Crystal; Space group; Case; observed; Functional; Volume [Å³/atom]
AsGaInN; R3m, #160; -1.2% (0001) biaxial strain; -; r²SCAN; 18.8
sodium ferrate (Na₂FeO₄); Cmcm, #63; (001)-layered antiferromagnetic order; -; r²SCAN; 13.4
O₆Si₂Sn; C2, #5; -; -; rigid-ion Morse (force field); 14.8
fcc ruthenium; -; -; Ru (P63/mmc): volume 13.55 Å³/atom (diffraction); LDA; 13.1
CoLi₈S₆; P6₃cm, #185; -; -; GGA-PBE; 17.8
AgCu₃Pt; R3m, #160; +2.4% (11-20) biaxial strain; -; EAM (force field); 13.9
Al₄As₃B₄N₄P; P-6m2, #187; +4.5% (0001) biaxial strain; -; r²SCAN+D3(BJ)-ATM; 16.9
PbSi5; C2/m; -; -; PET-OMat-S (machine-learned potential); 23.3
AgCuLi₂S₂; P-6m2, #187; -; -; GGA-PBEsol; 15.6
C₅Hf₂Nb₂V; R3m, #160; -; -; GGA-PBEsol; 11.0
Ga2Al3P2As3; Imm2; -; -; revPBE+D3(BJ); 21.3
AlGaIn₂P₄; P-4m2, #115; +1% (001) biaxial strain; -; GGA-PBEsol; 22.9
As₂In₃P; Imm2, #44; -; -; r²SCAN; 27.5
CNbV; P4/nmm, #129; -; -; GGA-PBEsol; 11.9
Ga₂In₃N₆Sc; C2/m, #12; -; -; SevenNet-0 (machine-learned potential); 11.9
MgEr; Pm-3m; -; volume 26.49 Å³/atom (diffraction); GGA-PBEsol; 27.3
HfN₂Ta; P3m1, #156; -; -; SevenNet-0 (machine-learned potential); 14.0
SSeZn₂; P3m1, #156; ε_[11-20] = +3%, uniaxial; -; MACE-MPA-0 (machine-learned potential); 22.3
InGaSe2; P-6m2; -; -; PBE+D3(BJ); 26.9
AlSiZn₂; Fm-3m, #225; at a pressure of 12 GPa; -; GGA-PBE; 14.2
GeSi; Iba2, #45; +2.4% (001) biaxial strain; -; GFN1-xTB (tight binding); 22.1
MoNTi; I-4m2, #119; +0.8% (001) biaxial strain; -; PET-OMat-S (machine-learned potential); 12.4
T1-phase sodium niobate; Cmcm, #63; -; NaNbO3 (Pbcm): volume 11.88 Å³/atom (diffraction); SevenNet-0 (machine-learned potential); 12.4
Br₄GeMg₄; P-43m, #215; -; -; GGA-PBE; 31.1